PbGeSi3 [R3m], constrained to the SnGeSi3 lattice
functional: hybrid DFT (HSE06)
computed bandgap energy: 0.0 eV

KNa2Au3BiSb [R3m]
functional: hybrid DFT (HSE06)
computed bandgap energy: 0.4 eV

HfSe2 [R-3m], -1.5% biaxial strain parallel to (0001)
functional: rev-vdW-DF2
remark: doubtful: two programs disagree under rev-vdW-DF2
computed bandgap energy: 0.2 eV
experimental value: unstrained HfSe2 (P-3m1): band gap 1.0 eV (295 K, scanning tunnelling spectroscopy)

Rb2In2PbSn [P4mm]
functional: DFT (LDA)
computed bandgap energy: 0.0 eV

fluorite CdF2 [Fm-3m]
functional: WC+SOC
computed bandgap energy: 2.9 eV
experimental value: band gap 8.0 eV (approximate value)

tetragonal PdO [P42/mmc]
functional: hybrid DFT (HSE06)
computed bandgap energy: 0.9 eV
experimental value: optical gap 0.8 eV (298 K, Kramers-Kronig analysis)

In2Ga2N3Sb [R3m], under 8 GPa
functional: hybrid DFT (HSE06)
computed bandgap energy: 0.0 eV

Cd2YAsO6 [R3]
functional: DFT (r2SCAN)
computed bandgap energy: 2.5 eV

Zr3ZnC [Pm-3m]
functional: hybrid DFT (HSE06)
computed bandgap energy: 0.0 eV

SrZnOTe [P63mc], under biaxial strain of +1.5% in the (10-10) plane, other dimensions fixed
functional: r2SCANh
computed bandgap energy: 2.8 eV

Cu2SnSiO6 [Pmm2], shear strain of +1.5% between the [100] and [010] directions
functional: SCAN
remark: not the ground state
computed bandgap energy: 1.3 eV

Ag3LiS2 [R-3m]
functional: SCAN+rVV10
computed bandgap energy: 2.5 eV

Tl2SnCd2Te4 [C2/m], constrained to the Tl2SnZn2Te4 lattice
functional: hybrid DFT (HSE06)
computed bandgap energy: 0.8 eV

Ag2HfCl2Br4 [C2/m]
functional: DD-r2SCANH
computed bandgap energy: 4.2 eV

NaCaLuH6 [P-6]
functional: DFT-PBEsol
computed bandgap energy: 3.0 eV

BaMg2Cu2 [I4/mmm], +1.5% axial strain in the [001] direction
functional: DFT (LDA)
computed bandgap energy: 0.0 eV

Ba2MgSeO6 [Fm-3m]
functional: evGW0@PBEsol
computed bandgap energy: 3.4 eV

tetragonal BaO2
functional: hybrid DFT (HSE06)
computed bandgap energy: 3.8 eV

In4GaP2Sb3 [R3m]
functional: r2SCAN+rVV10
computed bandgap energy: 0.0 eV

La4PAsBiSb [P2/m]
functional: DFT (r2SCAN)
computed bandgap energy: 0.0 eV

w-InN, shear strain of +3% between the [1-100] and [0001] directions
functional: hybrid DFT (HSE06)
computed bandgap energy: 0.7 eV
experimental value: unstrained InN (P63mc): band gap 0.7 eV (300 K, direct)

ScAuO2 [R-3m]
functional: rSCAN
computed bandgap energy: 2.2 eV

WC-type RuB, -1% biaxial strain parallel to (10-10)
functional: hybrid DFT (HSE06)
computed bandgap energy: 0.0 eV

WVSiGe3 [Amm2]
functional: hybrid DFT (HSE06)
computed bandgap energy: 0.0 eV